Calculated properties

## tetragonal LuMn2Ge2 (I4/mmm, tetragonal)
r2SCAN results
largest atomic moment: 3.43 μB
magnetisation: 0.00 T
size of the spin polarisation at Fermi level: 0.0 %
measured: ordered moment = 2.32 μB (polycrystal, for Mn, 2 K, neutron powder diffraction)

## dwornikite (NiSO4·H2O)
r²SCAN+rVV10 results
largest atomic moment: 1.69 μB
magnetisation: 0.00 T
lead of parallel spins over the best other order: -3 meV per magnetic atom

## monoclinic Sr4Fe2O7 (C2/m, monoclinic)
r²SCAN+U results
largest atomic moment: 3.71 μB
magnetisation: 0.00 T
lead of parallel spins over the best other order: -235 meV per magnetic atom

## monoclinic LiNi2O4 (P2/m, monoclinic)
r2SCAN results
remark: the magnetic order is undecided
largest atomic moment: 0.84 μB
magnetisation: 0.18 T
lead of parallel spins over the best other order: 1 meV per magnetic atom

## orthorhombic CoBrCl (Pmn21, orthorhombic)
r2SCAN results
largest atomic moment: 2.55 μB
magnetisation: 0.00 T
lead of parallel spins over the best other order: -51 meV per magnetic atom

## cubic Ti3CrC4 (Pm-3m, cubic)
r2SCAN results
largest atomic moment: 1.80 μB
magnetisation: 0.00 T
size of the spin polarisation at Fermi level: 0.0 %
lead of parallel spins over the best other order: -182 meV per magnetic atom

## Li10Fe9O19 (P-1)
r²SCAN+U results
largest atomic moment: 3.94 μB
magnetisation: 0.00 T
lead of parallel spins over the best other order: -122 meV per magnetic atom

## trigonal LiMnSe2 (P3m1, trigonal)
r2SCAN results
largest atomic moment: 3.91 μB
magnetisation: 0.49 T
size of the spin polarisation at Fermi level: 100 %
lead of parallel spins over the best other order: 28 meV per magnetic atom

## tetragonal Tl4NiOF4 (P4/nmm, tetragonal)
r²SCAN+U results
largest atomic moment: 1.63 μB
magnetisation: 0.00 T
lead of parallel spins over the best other order: -26 meV per magnetic atom

## monoclinic SrOsOF4 (C2/c, monoclinic)
r2SCAN results
largest atomic moment: 0.58 μB
magnetisation: 0.00 T
lead of parallel spins over the best other order: -85 meV per magnetic atom

## orthorhombic Eu2SnS4 (Ama2, orthorhombic)
PBE results
largest atomic moment: 6.77 μB
magnetisation: 0.88 T
lead of parallel spins over the best other order: 1 meV per magnetic atom

## orthorhombic Sr2FeP2 (Ibam, orthorhombic)
r2SCAN results
largest atomic moment: 3.11 μB
magnetisation: 0.00 T
lead of parallel spins over the best other order: -11.7 meV per magnetic atom

## monoclinic Li3Ni2In3O8 (C2, monoclinic)
r²SCAN+U results
largest atomic moment: 1.70 μB
magnetisation: 0.00 T
lead of parallel spins over the best other order: -1 meV per magnetic atom

## Cu6CrO8Cl (Fm-3m)
r2SCAN results
remark: the magnetic order is undecided
largest atomic moment: 2.07 μB
magnetisation: 0.19 T
size of the spin polarisation at Fermi level: 24 %
lead of parallel spins over the best other order: -32 meV per magnetic atom

## tetragonal europous sulfate (EuSO4) (I-42m, tetragonal)
r2SCAN results
largest atomic moment: 6.81 μB
magnetisation: 0.96 T
lead of parallel spins over the best other order: 0.7 meV per magnetic atom

## hexagonal KRuO3 (P63/mmc, hexagonal)
r²SCANh results
largest atomic moment: 1.40 μB
magnetisation: 0.00 T